First-principles data

When ZrScB4 in P6/mmm, #191 is calculated with PBEsol, the average volume per atom is 10 Å3/atom.
When NpAsTe in P4/nmm, #129 is calculated with LDA, the average volume per atom is 23 Å3/atom.
When LaYRh2In4 in C2/m (at 3 GPa) is calculated with PBEsol, the average volume per atom is 21 Å3/atom.
We ran rev-vdW-DF2 on TiSOCl6 in P-1 (-3% biaxial strain in the (001) plane) and found that its average volume per atom is 23 Å3/atom.
When Cs2KRbMg2Cd2Sb4 in Fmm2 (+2.4% uniaxial strain along [100]) is calculated with r2SCAN, the average volume per atom is 36 Å3/atom.
When CoAu4Ni2Cu in P4mm, #99 is calculated with optPBE-vdW, the average volume per atom is 15 Å3/atom.
When Au2CuIn in I4/mmm, #139 is calculated with PBEsol, the average volume per atom is 17 Å3/atom.
Experimentally, HfSi (Pnma) has a volume of 16.97 Å³/atom (diffraction). We ran r2SCAN on FeB-type HfSi in Pnma, #62 and found that its average volume per atom is 17 Å3/atom.